DFT results

crystal  space group  experiment  functional  remark  result
TiCu2Rb2S4  P4_2/mcm, No. 132  volume = 22.95 Å³/atom (153 K, diffraction)  revPBE  -  volume 24.9 Å³ per atom
Mo5Ge3  P6_3/mcm, No. 193  -  AM05  -  volume 14.9 Å³ per atom
yttrium nickel borocarbide  I4/mmm, No. 139  -  r2SCAN+D4  -  volume 10.6 Å³ per atom
Ni  Fm-3m  longitudinal speed of sound = 5.6 km/s (isotropic), transverse speed of sound = 3 km/s (polycrystal, 295 K), Debye temperature = 375 K (coarse-grained)  PBE+D3  -  longitudinal speed of sound 6.25 km/s; transverse speed of sound 3.40 km/s; Debye temperature 509 K
CsCl-type RhHf  -  formation enthalpy = -192 kJ/mol, or -0.996 eV per atom (give or take 0.023)  AM05  -  formation energy -0.82 eV per atom
Cs2HfF6  P-3m1  -  rVV10  -  calculated least direct gap 7.12 eV
tetragonal barium tungsten oxide  -  refractive index = 1.84  r2SCAN0  of the electrons alone, at long wavelengths  refractive index 1.75; birefringence 0.00183
zinc-blende gallium(III) antimonide  -  zone-centre TO phonon = 231 cm⁻¹ (zincblende, 4 K)  SCAN  -  TO phonon at Γ 223 cm⁻¹